Task: estimate the r²SCAN+U fit to orders, mean field result for NiFe₂TiO₆ (R3) (transition: Curie).
Answer: mean-field Curie temperature from energy mapping 280 K

Q: What does HSE06 give for MnSiN₂ (manganese silicon nitride) (Pna2₁)?
A: The theoretical band gap is 3.9 eV.
In the lab, it shows a band gap of 3.5 eV (powder, diffuse reflectance).

Task: estimate the HSEsol result for wurtzite MgTe (P63mc).
Answer: E_form -1.0 eV/atom
Experimentally, it has a formation enthalpy of -209.3 kJ/mol (wurtzite, 298 K).

Q: What does r2SCAN give for Li₂CrO₄ (dilithium chromate) (Cmcm)?
A: The E_form is -2.1 eV/atom.
In the lab, Li2CrO4 (R-3) shows a formation enthalpy of -1389 kJ/mol (298.15 K, National Bureau of Standards evaluation of thermochemical measurements).

Task: estimate the PBE result for MoN (molybdenum mononitride) (Pm3̄m).
Answer: cell volume per atom 12 Å3/atom
Experimentally, MoN (P63mc) has a volume of 10.01 Å³/atom (diffraction).

Q: What does r2SCAN give for Zr₃Ni₂S₂ (I4/mmm)?
A: The net magnetic moment μ is 0.0 μ_B/atom.

Task: estimate the r2SCAN result for TaMoCo₃Si (P6₃mc).
Answer: cell volume per atom 12 Å3/atom

Task: estimate the r²SCAN+rVV10 result for CsHoS₂ (I4/mcm).
Answer: density 4.74 g cm⁻³ and signed distance to the hull of all other phases (positive above) 266 meV/atom

Task: estimate the r2SCAN result for CaYAlO₄ (calcium yttrium aluminate) (I4mm).
Answer: net magnetic moment μ 0.0 μ_B/atom

Q: What does derived from G0W0 with the Bethe-Salpeter equation (from r²SCAN) give for LiLa₂HO₃ (Immm)?
A: The theoretical absolute deviation of the optical gap from 2.1 eV is 1.43 eV.

Task: estimate the r²SCAN+rVV10 result for orpiment (arsenious sulfide).
Answer: cell volume per atom 24 Å3/atom
Experimentally, As2S3 (P21/c) has a volume of 23.14 Å³/atom (diffraction).

Q: What does r2SCAN give for L12 Mn3Sb (Pm-3m)?
A: The density is 7.32 g cm⁻³, the signed distance to the hull of all other phases (positive above) is 57 meV/atom, the cohesion energy is 3.13 eV/atom and the DOS at E_F is 0.75 per eV per atom.

Task: estimate the r²SCAN+rVV10 result for Zr2NBr2 (P-3m1).
Answer: cell volume per atom 20 Å3/atom

Q: What does HSE06 give for Hg₄MnTe₅ (I4̄)?
A: The theoretical E_g (direct) is 0.70 eV.

Task: estimate the PBE result for CeNi₂Al₅ (Immm).
Answer: density 4.86 g cm⁻³, signed distance to the hull of all other phases (positive above) -8 meV/atom, cohesion energy 4.45 eV/atom and DOS at E_F 0.75 per eV per atom

Task: estimate the G0W0 with the Bethe-Salpeter equation (from r²SCAN) result for LaNb3O6 (Cm).
Answer: lowest direct excitonic transition energy from G₀W₀ and the Bethe–Salpeter equation 2.22 eV and theoretical electron–hole binding energy counted in the optical gap E_opt 0.14 eV